First-principles data

| Formula | Symmetry | Case | Functional | Remark | Computed energy gap [eV] | experimental value |
|---|---|---|---|---|---|---|
| YScO3 | P2/m | -1% biaxial strain in the (001) plane | DFT-PBE | - | 3.56 | YScO3 (phase not stated): band gap 5.8 eV (film, co-sputtered on Ge) |
| Ba2TiZrO6 | P4/mmm | - | hybrid DFT (HSE06) | - | 3.72 | Ba2TiZrO6 (alloy, Pm-3m): band gap 3.3 eV (diffuse reflectance) |
| Hg2Zn2S3Se | Pm | on the lattice of Cd2Zn2S3Se | HSE06@PBE | - | 0.95 | - |
| ZnAs | Pbca | +2.4% uniaxial strain along [010] | hybrid DFT (HSE06) | doubtful: the k-points may have missed a band edge, or a crossing of bands | 0.94 | unstrained ZnAs (Pbca): band gap 0.9 eV (diffuse reflectance) |
| CaCeCuO4 | Aem2 | +0.5% biaxial strain in the (001) plane | DFT (LDA) | - | 0.00 | - |
| rock-salt AgBr | Fm-3m | - | GW (G0W0@PBE) | - | 1.81 | band gap 2.7 eV (rock-salt) |
| Li3VO4 | Pmn21 | - | DFT-PBEsol | - | 4.01 | optical gap 3.87 eV (single crystal, UV-visible transmission edge) |
| TlScS2 | P63/mmc | -1% biaxial strain in the (0001) plane | DFT (r2SCAN) | - | 1.10 | unstrained TlScS2 (P63/mmc): band gap 1.51 eV (optical) |
| shandite-type Ni3Pb2Se2 | R-3m | -1.5% biaxial strain in the (10-10) plane | DFT-PBEsol | - | 0.00 | - |
| SiO2 | C2 | -2% biaxial strain in the (001) plane | DFT (LDA) | - | 6.95 | unstrained SiO2 (quartz, P3121): band gap 9.0 eV (approximate) |
| TlGaS2 | - | two-dimensional crystal, on the lattice of TlGaSe2 | DFT (r2SCAN) | - | 1.16 | - |
| Mg7ZnO8 | P2/m | at 3 GPa | PBE0@PBE | - | 6.35 | - |
| K2LuCuI6 | Fm-3m | - | DFT-PBE | - | 1.30 | - |
| PdSi | Pm-3m | at 1.5 GPa | DFT-PBEsol | - | 0.00 | PdSi (B31, Pnma) at ambient pressure: band gap 0 eV (a metal, no gap) |
| Zr2GeSiO8 | I-4 | -1% biaxial strain in the (100) plane | HSE06@PBE | - | 6.02 | - |
| SnGe3Si2N8 | Imm2 | -2% biaxial strain in the (001) plane | HSE06@PBE | - | 3.46 | - |
| Ga8Se7S | Cm | - | hybrid DFT (HSE06) | - | 1.73 | - |
| Ag2PbO2 | C2/c | - | HSE03 | - | 2.04 | - |
| In2O3 | C2/m | +2% biaxial strain in the (100) plane, other dimensions held | DFT (r2SCAN) | - | 1.35 | unstrained In2O3 (Ia-3): band gap 2.6 eV (298 K, indirect) |
| TaRuIrCo | Pmmm | +1.6% uniaxial strain along [100] | DFT (r2SCAN) | - | 0.00 | - |
| GaIn3N4 | P3m1 | - | hybrid DFT (HSE06) | - | 0.87 | - |
| TiNb2TaO8 | Pm | +1.6% biaxial strain in the (010) plane | SCAN | - | 0.00 | - |
| GaP | R-3m | -2.4% biaxial strain in the (10-10) plane | HSE06@PBE | - | 1.43 | unstrained GaP (phase not stated): band gap 2.24 eV (indirect, approximate) |
| HfZrCN | P2/m | -1% uniaxial strain along [001] | DFT-PBEsol | - | 0.00 | - |